DFT results

Compound  Space group  System  Theory  Calculated minimum vertical band gap [eV]  expt.
CdCl$_{2}$  R-3m, #166  isolated sheet, 1 ML  LDA  3.740  bulk CdCl2 (R-3m): band gap = 6.4 eV (single crystal, near-normal-incidence reflectance)
GaAs  -  (110) facet, 12.2 Å thick film  HSE06@PBE  1.447  bulk GaAs (sphalerite, F-43m): band gap = 1.43 eV (at Γ)
GaBNP  R3m, #160  -  r²SCAN  0.929  -
Pt$_{3}$SSe$_{5}$  P31m, #157  isolated sheet, 1 ML  PBE+D3(BJ)  1.580  -
B$_{2}$CSe  R3m, #160  -  LDA  2.830  -
Hf$_{2}$TiS$_{6}$  C2/m, #12  -  PBE  0.347  -
Na2LiN3O6  Imm2  (010) surface, 15.4 Å film  PBE+D4  2.314  -
orthorhombic MgGeN$_{2}$  Pna2$_{1}$, #33  -  r²SCAN  3.356  MgGeN2 (Pna21): band gap = 4.28 eV (film, optical transmittance)
BaS  P6$_{3}$/mmc, #194  -  WC  2.261  BaS (NaCl type, Fm-3m): smallest direct gap = 3.94 eV (single crystal, 2 K, direct gap at X point)
ordered Sb$_{2}$Se$_{1.5}$Te$_{1.5}$  C2/m, #12  isolated sheet, 2 layers thick  SCAN  0.372  -
wurtzite ZnO  P63mc  -  LDA  0.666  band gap = 3.3 eV (298 K)
ordered Na$_{0.5}$Li$_{0.5}$S  C2/m, #12  (010) facet, 4.6 Å thick film  HSE06@PBE  3.222  -
ordered Hf$_{0.6}$Zr$_{0.4}$S$_{2}$  C2/m, #12  -  PBE+D3(BJ)  0.935  -
ordered Sn$_{0.5}$Ge$_{0.5}$Se$_{0.5}$Te$_{0.5}$  R3m, #160  (11-20) facet, 8.3 Å thick film  HSE03  0.980  -
argutite (GeO$_{2}$)  -  -  HSE06@PBE  3.406  band gap = 4.68 eV (rutile, 10 K, optical absorption)
InP  -  -  revTPSS  0.587  band gap = 1.34 eV (zincblende, 300 K, direct)
ZrSSe  C2/m, #12  isolated sheet, 1 ML  LDA  0.740  -
BaCd$_{2}$P$_{2}$  P-3m1, #164  (10-11) facet, 10.3 Å thick film  RPBE  1.030  bulk BaCd2P2 (P-3m1): band gap = 1.46 eV (powder, photoluminescence)
Al2PAs  R3m  -  HSE06@PBE  2.877  -
B$_{3}$N$_{2}$P  Imm2, #44  (100) facet, 5.5 Å thick film  HSE06@PBE  3.014  -
ordered Mg$_{0.5}$Cd$_{0.5}$O  P4/mmm, #123  (110) facet, 4.6 Å thick film  PW91  1.987  -
beta-GaS  P6$_{3}$/mmc, #194  isolated sheet, 3 layers thick  HSE06@PBE  2.893  bulk GaS (P63/mmc): smallest direct gap = 2.92 eV (modulated reflectance at room temperature)
KAuCl₄ (potassium tetrachloroaurate(III))  I4/mcm, No. 140  -  HSE06@PBE  2.856  -
ordered Ge$_{0.25}$Si$_{0.75}$  Pmn2$_{1}$, #31  -  HSE06@PBE  1.205  -